formula	space group	case	functional	result	lab value
beta1-Cu3Al	Fm-3m	-	r²SCAN	enthalpy of formation -0.18 eV atom⁻¹	Cu3Al (phase not stated): formation enthalpy = -16.8 kcal/mol (298 K)
monoclinic Ca2BeN2	C2/m, No. 12	-	r²SCAN	shear modulus G 36 GPa; Young's modulus E 93 GPa	-
orthorhombic SrNbO3	Pnma, No. 62	-	r²SCAN	mean atomic volume 13.1 Å3/atom	volume = 13.07 Å³/atom (diffraction)
scheelite-type ZrGeO4	-	-	a learned potential, quasi-harmonic to first order, on a structure that the potential relaxed and DFT didn't	αL (directional avg., 300 K, ML potential) 4.3 ppm/K; mean αL (ML potential, 300–1000 K) 5.6 ppm/K; average Grüneisen parameter at 300 K from a machine-learning potential 1.08; thermal pressure coefficient at 300 K from a machine-learning potential 3.02 MPa/K; axial thermal expansivity along a at T = 300 K using a machine-learned force field 3.3 ppm/K; linear thermal expansivity parallel to b at T = 300 K (machine-learned force field) 3.3 ppm/K	-
AlSb	-	-	diffusion Monte Carlo on cohesion (with LDA's fixed nodes, against r²SCAN)	cohesive energy correction ΔE_coh from diffusion quantum Monte Carlo 0.02 eV atom⁻¹	-
CuSeO3	P-1	-	r²SCAN	enthalpy of formation -0.79 eV atom⁻¹	CuSeO3 (phase not stated): formation enthalpy = -386.9 kJ/mol (single crystal, 298.15 K, solution calorimetry)
CaCo4(TeO3)4Cl2	C2/c	-	r²SCAN+U+rVV10	enthalpy of formation -1.44 eV atom⁻¹	-
Cu3BS4	I-42m	compare: mixture	BEEF-vdW against the same mixture relaxed again	BEEF-vdW energy relative to the mixture of competing phases -19 meV per atom	-
hexagonal Mg3Al	P6_3/mmc, No. 194	-	r²SCAN	bulk elastic modulus 48 GPa	-
Ni5O6	C2/m	-	r²SCANh	enthalpy of formation -1.32 eV atom⁻¹	-
orthorhombic CaAuTl	Pnma, No. 62	-	r²SCAN	mean atomic volume 24.7 Å3/atom	-
tetragonal CuAu2VTe4	P-42m, No. 111	-	the RPA on formation and cohesion (on r²SCAN's orbitals)	E_f (RPA) -0.176 eV atom⁻¹	-
(110)-oriented tetragonal Co5SiB2 surface	I4/mcm, No. 140	-	r²SCAN	γ_surf 2.48 J m-2	-
triclinic Cs2Li2SiO4	P-1, No. 2	-	r²SCAN	shear modulus G 22 GPa; Young's modulus E 57 GPa	-
(105)-oriented tetragonal ThOs2Ge2 surface	I4/mmm, No. 139	-	r²SCAN	WF 3.91 eV	-
tetragonal CaC2	I4/mmm, No. 139	-	AFQMC on cohesion (against r²SCAN)	AFQMC correction to the cohesive energy -0.11 eV atom⁻¹	-
monoclinic Sr2Sc2O5	C2/m, No. 12	-	r²SCAN	shear modulus G 46 GPa; Young's modulus E 117 GPa	-
(001)-oriented monoclinic TeBr surface	C2/m, No. 12	-	r²SCAN+rVV10	γ_surf 0.14 J m-2	-
DyNiZn	Pnma	-	r²SCAN	enthalpy of formation -0.47 eV atom⁻¹	-
NaGaS2	I-42d	-	AFQMC on cohesion (against r²SCAN)	AFQMC correction to the cohesive energy 0.09 eV atom⁻¹	-
Mn3Pd5Sn2	R-3m	(01-12) surface	r²SCAN	WF 4.15 eV	-
(10-10)-oriented V2CP MAX phase surface	P6_3/mmc, No. 194	-	r²SCAN	WF 4.78 eV	-
tetragonal EuMg2H6	P4/mmm, No. 123	-	r²SCAN	bulk elastic modulus 45 GPa	-
orthorhombic Zr3Mn2Ga6	Pmmn, No. 59	-	r²SCAN	enthalpy of formation -0.55 eV atom⁻¹	-